Calculated properties

MgZnO2 (P4/mmm), -1% uniaxial strain along [100]
functional: GW (G0W0 from PBE)
calculated minimum direct energy gap: 4.992 eV
experiment: MgZnO2 (alloy, P63mc): band gap 4.5 eV (film)

BaCaHf2O6 (P4/mmm, tetragonal), pressure: 10 GPa
functional: HSE06@PBE
calculated minimum direct energy gap: 5.777 eV

Al2PAs (Pmn21), -0.8% biaxial strain in the (001) plane
functional: PBE+D3(BJ)
calculated minimum direct energy gap: 1.678 eV

Cd2SeTe (P3m1), at 4 GPa
functional: GGA-PBEsol
calculated minimum direct energy gap: 0.387 eV

HfZrS4 (I-4m2)
functional: PBE0@PBE
calculated minimum direct energy gap: 2.284 eV

Hf2PtNiSn2 (R3m, rhombohedral), -1.5% biaxial strain parallel to (0001)
functional: GGA-PBEsol
calculated minimum direct energy gap: 1.083 eV

CO2 (C2/c, monoclinic)
functional: GGA-PBE
calculated minimum direct energy gap: 7.036 eV

HfZrO4 (Pc), +1% biaxial strain in the (010) plane, other dimensions held
functional: HSE06@PBE
calculated minimum direct energy gap: 5.771 eV

Ga2Al2PAs3 (Cm), +1% uniaxial strain along [100]
functional: HSE06@PBE
calculated minimum direct energy gap: 1.826 eV

ordered In0.5Al0.5N (P4/mmm, tetragonal)
functional: LAK
calculated minimum direct energy gap: 3.022 eV
experiment: In0.5Al0.5N (alloy, wurtzite, P63mc): optical gap 2.56 eV (film, sputtered on sapphire, degenerate n-type 10^20-10^21 cm-3, Burstein-Moss shifted)

La2ScAlO6 (I4/m, tetragonal)
functional: GGA-PBEsol
calculated minimum direct energy gap: 3.454 eV

CuPt-ordered InGaAs2 (R3m), +1% biaxial strain in the (0001) plane, other dimensions held
functional: HSE
calculated minimum direct energy gap: 0.155 eV
experiment: Ga0.5In0.5As (alloy, F-43m): band gap 0.72 eV (polycrystal, 300 K, direct, n = 5e16 to 2.5e18 cm-3, photoconductivity)